Calculations on YAl2N3 (P-3m1) (on the lattice of YSc2N3) with PBEsol yield a calculated direct band gap of 1.497 eV.
With HSE06@PBE, we obtain for magnesium zinc oxide (MgZnO₂) (R3̄m) (+2.4% biaxial strain in the (0001) plane) a calculated direct band gap of 4.462 eV. As measured, MgZnO2 (alloy, P63mc) has a band gap of 4.5 eV (film).
With GW (G₀W₀@PBE), we obtain for GeSi₃ (P2/m) (+2.4% biaxial strain in the (001) plane) (remark: doubtful: the step to a band edge, which was taken from another method's bands, may not hold here) a calculated direct band gap of 0.454 eV.
Calculations on tungsten molybdenum sulfide (WMoS₄) (P6̄m2) (+3% biaxial strain in the (0001) plane) with GFN1-xTB (tight binding) (remark: doubtful: it relaxed to a cell whose proportions differ from the given one's by over 8%) yield a calculated direct band gap of 0.827 eV. Measurements on unstrained WMoS4 (alloy, P63/mmc) find a smallest direct gap of 1.92 eV (80 K, reflectance).
Calculations on Ga₄In₄P₅As₃ (P1) with HSE06@PBE yield a calculated direct band gap of 0.974 eV.
With LDA, we obtain for aluminum niobate (P4̄m2) (at 20 GPa) a calculated direct band gap of 2.320 eV.
With r²SCAN, we obtain for a sheet of Mo3S4Se2 (+0.5% biaxial strain in its plane) a calculated direct band gap of 1.623 eV.
Calculations on InGaS2 (P-6m2) with HSE06@PBE yield a calculated direct band gap of 1.819 eV.
With PBEsol+D3(BJ), we obtain for Sn₂S₃Se (Cm) a calculated direct band gap of 1.062 eV.
Calculations on Tl₃SbS₃ (R3m) with PBE yield a calculated direct band gap of 1.238 eV.
With B3LYP, we obtain for TiHfSi₂C₄ (P3m1) (-3% biaxial strain in the (0001) plane) a calculated direct band gap of 2.239 eV.
Calculations on GeSiN2O (P21) with PBEsol yield a calculated direct band gap of 3.732 eV.
Calculations on ZrO2 (Pca21) (+1.2% uniaxial strain along [100]) with HSE06@PBE yield a calculated direct band gap of 6.023 eV. Experimentally, unstrained ZrO2 (monoclinic, P21/c) has a smallest direct gap of 5.3 eV (electron energy loss spectroscopy).
With HSE06, we obtain for Al₂AsSb (P4̄m2) (-1% biaxial strain in the (001) plane) a calculated direct band gap of 1.397 eV.
Calculations on copper gallium iodide (CuGaI₄) (I4̄) (+0.75% biaxial strain in the (001) plane) with PBEsol yield a calculated direct band gap of 1.730 eV.
Calculations on spinel magnesium gallate (Fd3̄m) with HSE06@PBE yield a calculated direct band gap of 4.699 eV.
With PBE, we obtain for barium mercury fluoride (BaHgF₄) (R3̄m) (at 2 GPa) a calculated direct band gap of 2.685 eV.
Calculations on MgTiO3 (R-3) (on the lattice of MgSiO3) with LDA yield a calculated direct band gap of 3.871 eV. In experiments on unstrained MgTiO3 (R-3), the band gap is 3.7 eV (298 K).
With PBE, we obtain for matlockite-type bismuth oxychloride (at 8 GPa) a calculated direct band gap of 3.001 eV. In experiments on BiOCl (P4/nmm) at ambient pressure, the smallest direct gap is 3.5 eV (298 K, optical absorption).
With PBE0, we obtain for hafnium titanate (P4̄m2) a calculated direct band gap of 4.668 eV.
With r2SCAN+D3(BJ), we obtain for magnesium germanium arsenide (I4̄2d) (on the lattice of MgSiAs2) a calculated direct band gap of 1.334 eV.
With PBE0@PBE, we obtain for potassium tantalum niobium oxide (K₂TaNbO₆) (P4mm) a calculated direct band gap of 4.951 eV.
Calculations on AlInN2 (R-3m) with HSE06 yield a calculated direct band gap of 3.579 eV. In the lab, Al0.5In0.5N (alloy, wurtzite, P63mc) shows an optical gap of 2.56 eV (film, sputtered on sapphire, degenerate n-type 10^20-10^21 cm-3, Burstein-Moss shifted).
With HSE06, we obtain for MgSb2TiS6 (R3) a calculated direct band gap of 1.432 eV.